Calculated properties

| Formula | Symmetry | System | experiment | Functional | Remark | Result |
|---|---|---|---|---|---|---|
| tetragonal As2BrIZn4 | I-4, tetragonal | +1.6% (100) biaxial strain, out-of-plane dimension fixed | - | DD-r2SCANH | - | theoretical minimum direct band gap 2.494 eV |
| orthorhombic Ta3TiW4 | Pmm2, orthorhombic | - | - | r2SCAN | - | density 16.23 g/cm3; average nearest-neighbor distance ⟨dNN⟩ 2.623 Å; a 5.129 Å; unit cell dimension b 5.181 Å; length of lattice vector c 5.106 Å; Ti-site bond length averaged over the 14 nearest neighbours 2.989 Å |
| orthorhombic CaMgTe2 | Cmcm, orthorhombic | - | - | r2SCAN | - | E_form -1.39 eV/atom |
| VTiCN | R3m | - | - | PBEsol | without LO-TO splitting | ω_max(Γ) 716 1/cm |
| monoclinic As2Hg3In3PSe3 | Cm, monoclinic | under biaxial strain of +4.5% in the (010) plane | - | r2SCAN+D3(BJ)-ATM | - | elastic strain energy 34.03 meV per atom; mean biaxial stress (tension positive) 4.226 GPa |
| hexagonal Au2Hf | P6/mmm, hexagonal | lattice parameters set to HfCu2 values | - | PET-OMat-S (machine-learned potential) | without LO-TO splitting | ω_max(Γ) 272 1/cm |
| Cs2PuBr3Cl3 | P1 | - | - | HSE06 | - | theoretical band gap 2.54 eV |
| rhombohedral CrInRu2 | R-3m, rhombohedral | - | - | HSE06 | not the ground state | density of electronic states g(E) within roughly 0.4 eV on either side of the Fermi level 0.480 states/eV per atom; spin polarization around the Fermi energy -14.24 %; largest atomic spin magnetic moment 3.265 Bohr magnetons |
| α-PbO | P4/nmm | +1.6% uniaxial strain along [100] | unstrained PbO (P4/nmm): smallest direct gap = 2.84 eV (300 K, optical absorption) | CAM-B3LYP | - | theoretical minimum direct band gap 5.933 eV |
| CaSnF6 | C2/m | - | - | PBEsol | - | theoretical band gap 5.65 eV |
| beta1-Ni3Si | - | - | - | r2SCAN | doubtful | λep 0.124; electronic mean free path at T = 300 K 9.346 nm |
| monoclinic Br2Cl2Cu2Hg | C2, monoclinic | - | - | r2SCAN | doubtful: the gap is so narrow that the bands may be inverted | mh* (harmonic average over directions) 0.906 mₑ |